Li2Pd3SN8 (space group R-3m) by MACE-MPA-0 (machine-learned potential) -> min. optical phonon freq. at Γ (imag. as negative) 32.22 cm⁻¹
Ga3 In1 N4 (space group P-4m2) by PET-MAD-S 1.6 (machine-learned potential) -> mean atomic volume 12 Å^3/atom
Nd4 O8 Pb1 Sr1 (space group Amm2), +1.5% biaxial strain in the (010) plane by PET-OMat-S (machine-learned potential) -> energy relative to the unstrained structure 4.743 meV/atom, direction-averaged in-plane stress σ_ip (positive for tension) 2.862 GPa
C7 Ge1 (space group P-43m), +1% biaxial strain in the (001) plane, other dimensions held by GGA-PBE -> mean nearest-neighbour distance 1.666 Å, shortest bond length from Ge to its first coordination sphere 1.835 Å, distance from Ge to its farthest first-shell neighbor 1.835 Å
Al6 Nb1 W1 (space group P4/mmm) by PET-OMat-S (machine-learned potential) (remark: without LO-TO splitting) -> maximum zone-center phonon frequency (no LO-TO splitting) 367 cm⁻¹
Fe1 Mn1 Ni6 (space group P4/mmm), -0.75% biaxial strain in the (001) plane by MEAM (force field) -> energy relative to the unstrained structure 0.996 meV/atom, direction-averaged in-plane stress σ_ip (positive for tension) -1.913 GPa
hcp Sn (space group P63/mmc), at 1.5 GPa by BLYP -> mean atomic volume 31 Å^3/atom; vs expt.: Sn (I41/amd) at ambient pressure: volume = 27.06 Å³/atom (298 K, diffraction)
B1 Ga2 In3 N6 (space group P3m1), at 5 GPa by HSE06@PBE -> calculated min. direct gap 1.249 eV
Te1 Zn1 (space group F-43m) by GGA-PBEsol (remark: doubtful) -> mean clamped-ion dielectric constant 9.072, polarization-averaged long-wavelength refractive index 3.012; vs expt.: electronic permittivity = 7.3 (optical dielectric constant), refractive index = 2.99 (cubic, at 633 nm)
C1 Ge1 Si1 Sn1 (space group R3m) by PET-OMAD-S (machine-learned potential) -> mean atomic volume 18 Å^3/atom
In2 P1 Sb1 (space group P-4m2) by GGA-PBE -> mean atomic volume 31 Å^3/atom
Cl2 Cr1 H12 I1 P4 (space group C2/m) by PET-OMat-S (machine-learned potential) -> formation energy from the elements -0.3 eV/atom
Hf3 Se2 Ta1 Te6 (space group P3m1) by rev-vdW-DF2 -> mean atomic volume 28 Å^3/atom
ferruccite (NaBF4) by LDA -> calculated min. direct gap 7.977 eV
PtSi (space group P63/mmc) by PET-OMAD-S (machine-learned potential) -> shear modulus (VRH average) 56.14 GPa, E_VRH 152.9 GPa, ΔE relative to Pnma 121.1 meV/atom, isotropic Poisson ratio (VRH) 0.362, polycrystalline P-wave velocity 4.684 km s⁻¹, polycrystalline transverse sound velocity 2.179 km s⁻¹
HgTe (space group P3221), -2% biaxial strain in the (0001) plane by GGA-PBEsol -> energy relative to the unstrained structure 3.254 meV/atom, direction-averaged in-plane stress σ_ip (positive for tension) -0.936 GPa
Pr2SnPd2 (space group P4/mbm), on the lattice of Pr2SnGe2 by GGA-PBEsol -> DOS within ~0.2 eV of E_F 3.594 states/eV per atom, spin polarization ratio near the Fermi energy 79.26 %, highest spin moment of any atom 2.038 μ_B
Pt1 Sn1 Te4 (space group P3m1) by HSE -> calculated bandgap 0.0 eV
Hf2 O8 Ti1 Zr1 (space group P-42m), +1.5% uniaxial strain along [100] by PET-OMAD-S (machine-learned potential) -> energy relative to the unstrained structure 2.040 meV/atom, σ (uniaxial, tension positive) 3.852 GPa
Mg1 S1 Se1 Zn1 (space group P3m1), -1% biaxial strain in the (0001) plane by GGA-PBE -> perpendicular strain ε_⊥ along the (0001) normal 0.689 %
VW3S8 (space group Pmm2), at 8 GPa by GGA-PBE -> DOS within ~0.4 eV of E_F 0.224 states/eV per atom
Mo1 O12 W3 (space group I4mm), -2.4% uniaxial strain along [110] by LDA -> calculated bandgap 0.1 eV
As2 Ge2 Te5 (space group P-3m1), +0.8% biaxial strain in the (0001) plane by LDA -> mean atomic volume 26 Å^3/atom
Cd1 O6 Sn2 Zn1 (space group R3) by GGA-PBE (remark: doubtful) -> hole eff. mass (directional harmonic avg.) 2.687 m₀